Simulation summary

formula; space group; theory; mean atomic volume [A^3/atom]; measured
Sr2OTe; P4/nmm; r2SCAN; 27.3; -
Hf7Pd16AgSn8 intermetallic; Fm-3m; r2SCAN; 17.6; -
lanthanum tin oxide (LaSnO); P4/nmm; r²SCAN+rVV10; 23.1; -
calcium iridium silicide (Ca2Ir2Si); C2/c; r2SCAN; 20.2; volume 20.21 Å³/atom (diffraction)
Cu3Au4Al; I4/mmm; r2SCAN; 14.8; -
Zn4Mg7GeO12; P3m1; r²SCANh; 9.7; -
strontium phosphide (Sr5P8); C2/m; r2SCAN; 25.9; -
Cu2HgSnTe3S; Cm; r2SCAN; 27.8; -
Fe8NiLi16B7O32; C2; HSE06; 9.6; -
Ba2B2O5; P21/c; r2SCAN; 15.9; -
Y3Zn8 intermetallic; Immm; r2SCAN; 18.9; -
hexagonal close-packed osmium; -; r²SCAN+rVV10; 13.9; volume 13.99 Å³/atom (diffraction)
Pt5Cd intermetallic; P4/mmm; r2SCAN; 15.8; -
strontium calcium titanium oxide (SrCa3Ti4O12); Pm; r2SCAN; 11.4; -
calcium vanadium oxide (CaV4O6); P21/m; r²SCAN+U; 10.5; -
Ca4RhZn; C2/c; r2SCAN; 29.2; -